crystal	space group	system	theory	remark	result	experimental value
R8 Si	R3̄	-	PBE	doubtful	elastic-constant Debye temperature TD 623.4 K	Si (Fd-3m): Debye temperature 625 K (approximate value)
Ba₂TiSnO₆	P4/mmm	-	r²SCAN	-	E_f -2.97 eV atom⁻¹	-
Pb₂ZrTiO₆	Pmm2	+1.5% uniaxial strain parallel to [100]	PBEsol	-	longest Zr–neighbour distance in the first coordination sphere 2.264 angstrom; strain averaged over the two transverse directions -0.570 %	-
MnCdCl₄	-	freestanding sheet, lattice parameters set to MgCdCl₄ values	HSE06	-	highest spin moment of any atom 4.555 μB	-
Sr₂SnTiO₆	P4/mmm	relaxed from P4mm	B3LYP	-	calculated Eg (direct) 4.042 eV	-
Ta₂NbGe₆	C222	-	PBE+SOC	doubtful: it includes the strain energy of another functional's geometry	E_f -0.26 eV atom⁻¹	-
Li₄NiHg₂Sn	R3m	+1.6% [0001] uniaxial strain, lateral dimensions fixed	r²SCAN	-	density of electronic states g(E) within roughly 0.2 eV on either side of the Fermi level 0.327 states/eV per atom; strain-induced change in total energy 0.982 meV per atom; applied uniaxial stress (σ > 0 for tension) 1.454 GPa	-
ordered In₀.₇₅Sc₀.₂₅N	P3m1	-	LDA	-	hole effective mass mh* harmonically averaged over directions 0.304 m₀	-
NbVSi₂	Cmmm	-	rVV10	-	density of states at the Fermi energy 0.658 states/eV per atom; average Fermi velocity 4.887 10⁵ m/s	-
ordered Hf₀.₂₅Ti₀.₇₅O₂	C222	-	PBEsol	-	a-axis length 5.412 angstrom; cell length b 9.852 angstrom; lattice parameter c 5.419 angstrom; D_calc 5.173 g cm⁻³; average nearest-neighbor distance 1.941 angstrom; minimum distance from O to its nearest neighbors 1.912 angstrom	-
BN	Fmm2	-	GW (G₀W₀@PBE)	-	calculated Eg (direct) 6.228 eV	BN (hexagonal (layered), P63/mmc): smallest direct gap 6.42 eV (film, 300 K, photocurrent excitation spectroscopy)
Fe2Co2N	P4/mmm	-2.4% biaxial strain in the (001) plane	PET-OMat-S (machine-learned potential)	-	V/N 10.3 Å³/atom	-
CaRuO₃	I4/mcm	-	PBE	-	density of electronic states g(E) within roughly 0.2 eV on either side of the Fermi level 0.520 states/eV per atom; spin polarization near the Fermi level -42.59 %	-
In4P3N	P-43m	-	PBE	-	E_f -0.06 eV atom⁻¹	-
K2CoNiF6	Fm-3m	-	PBE+U	-	E_f -2.68 eV atom⁻¹	-
CaCdSbI	Pmm2	at a pressure of 1 GPa	PBE	-	calculated Eg (direct) 1.355 eV	-
LaFe₂BiO₆	R32	-	CHGNet 0.3.0 (machine-learned potential)	-	softest optical mode frequency at q = 0 (negative if unstable) -84.24 1/cm	-
RhPt	P4/mmm	+1.6% (110) biaxial strain, out-of-plane dimension fixed	PBEsol	-	density of electronic states g(E) within roughly 0.2 eV on either side of the Fermi level 1.821 states/eV per atom; strain-induced change in total energy 13.79 meV per atom; mean biaxial stress (tension positive) 9.368 GPa	-
Sr₂Mn₂O₅	Pbam	without spin polarization	r²SCAN	doubtful: it includes the strain energy of another functional's geometry	E − EFM (FM-initialized reference) 2345 meV per Mn atom	-
GeGa2Se2Te2	I-4m2	-	r²SCAN	-	density of electronic states g(E) within roughly 0.2 eV on either side of the Fermi level 0.356 states/eV per atom	-
SrMn₂As₂	P3̄m1	without spin polarization	LDA	-	density of electronic states g(E) within roughly 0.4 eV on either side of the Fermi level 1.122 states/eV per atom	-
ordered Ta₀.₅Nb₀.₅P	Imm2	-	HSE06	doubtful: the step to a band edge, which was taken from another method's bands, may not hold here	calculated band gap 0.00 eV	-
AlBP₂	P6̄m2	-	rev-vdW-DF2	-	V/N 21.0 Å³/atom	-
ordered W₀.₅Mo₀.₅Si₂	P2	-	PBEsol	-	V/N 13.2 Å³/atom	-
LaLuAl₂O₆	P4/mmm	-	RPBE	-	calculated band gap 3.28 eV	-
ordered In₀.₅Ga₁.₅O₃	Cm	-	PBEsol	-	E_f -1.87 eV atom⁻¹	-
CoNiSi4	C2/m	-3.6% uniaxial strain along [100], other dimensions held	PBEsol	-	density of electronic states g(E) within roughly 0.4 eV on either side of the Fermi level 0.172 states/eV per atom; strain-induced change in total energy 18.10 meV per atom; applied uniaxial stress (σ > 0 for tension) -13.16 GPa	-
WMo₃SeTe₇	Pm	+2.4% (001) biaxial strain, out-of-plane dimension fixed	rev-vdW-DF2	doubtful	strain-induced change in total energy 14.38 meV per atom	-
ordered Mg₀.₃₇₅Zn₀.₆₂₅O	Pm	+2% uniaxial strain parallel to [001]	LDA	-	hole effective mass mh* harmonically averaged over directions 0.712 m₀; strain-induced change in total energy 1.636 meV per atom; applied uniaxial stress (σ > 0 for tension) 2.407 GPa	-
cubic BaTiO₃	-	-4.5% (001) biaxial strain, out-of-plane dimension fixed	PBE	-	strain-induced change in total energy 76.09 meV per atom; mean biaxial stress (tension positive) -22.99 GPa	-
ordered Hf₀.₅Zr₀.₅Si₂	Pmma	+1% (010) biaxial strain, out-of-plane dimension fixed	PBE	-	average nearest-neighbor distance 2.592 angstrom; minimum distance from Si to its nearest neighbors 2.422 angstrom; longest Si–neighbour distance in the first coordination sphere 3.003 angstrom	-
MgTaNbO₆	P4̄2₁m	-	HSE06	-	calculated Eg (direct) 3.877 eV	-